Computed values

At the PBE0 level, cubic ZrO2 [Fm-3m] (at 3 GPa) shows a calculated smallest direct gap of 6.258 eV. Experiment gives ZrO2 (monoclinic, P21/c) at ambient pressure a smallest direct gap of 5.3 eV (electron energy loss spectroscopy).

According to HSE06@PBE, ordered Mo0.5W0.5Te2 [P-3m1, No. 164] has a calculated smallest direct gap of 1.361 eV.

According to LAK, GeSn3O8 [C2/m] (on the lattice of HfSn3O8) has a calculated smallest direct gap of 1.108 eV.

According to WC, a two-dimensional (2D) nanosheet of SnSe has a calculated smallest direct gap of 0.728 eV.

According to HSE06@PBE, rutile SnO2 [P42/mnm, No. 136] (ε_biax = +0.8% in the (001) plane) has a calculated smallest direct gap of 2.768 eV. When unstrained SnO2 (tetragonal, P42/mnm) is measured, the band gap is 3.6 eV.

According to HSE06@PBE, K2AgBiI6 [Fm-3m, No. 225] has a calculated smallest direct gap of 2.352 eV.

According to rVV10, PbB2GeO6 [R-3, No. 148] (ε_biax = -0.5% in the (0001) plane) has a calculated smallest direct gap of 4.108 eV.

According to HSE06@PBE, PbZnS2 [P3m1, No. 156] (in the unit cell of HgZnS2) has a calculated smallest direct gap of 1.620 eV.

At the HSE06@PBE level, ordered In0.5Ga0.5Se [R3m, No. 160] shows a calculated smallest direct gap of 0.954 eV.

At the HSE06@PBE level, defect chalcopyrite CdGa2Te4 shows a calculated smallest direct gap of 1.664 eV.

At the DFT-HSE06 level, GaSc3N4 [P-43m] (on the lattice of GaY3N4) shows a calculated smallest direct gap of 2.556 eV.

At the DFT-r2SCAN level, Cd3STe2 [I-4m2, No. 119] (ε_biax = +1% in the (100) plane) shows a calculated smallest direct gap of 0.906 eV.

According to GW (G0W0@LDA), tetragonal BaTiO3 [P4mm, No. 99] (in the unit cell of PbTiO3) has a calculated smallest direct gap of 4.165 eV. As measured, unstrained BaTiO3 (tetragonal, P4mm) has a smallest direct gap of 3.13 eV (single crystal, 298 K, from k^2 extrapolation, optical absorption edge).

According to r2SCANh, TiSi3O8 [Cmmm] (-2.4% biaxial strain in the (100) plane) has a calculated smallest direct gap of 3.456 eV.

According to PBE+D3(BJ), ordered Cd0.5Zn0.5Se [R3m, No. 160] has a calculated smallest direct gap of 0.737 eV. Experiment gives Cd0.5Zn0.5Se (alloy, F-43m) a band gap of 2.1 eV (experimental value quoted from Adachi's 2009 compilation).

According to optB88-vdW, α-quartz-type CO2 (external pressure of 9 GPa) has a calculated smallest direct gap of 6.443 eV.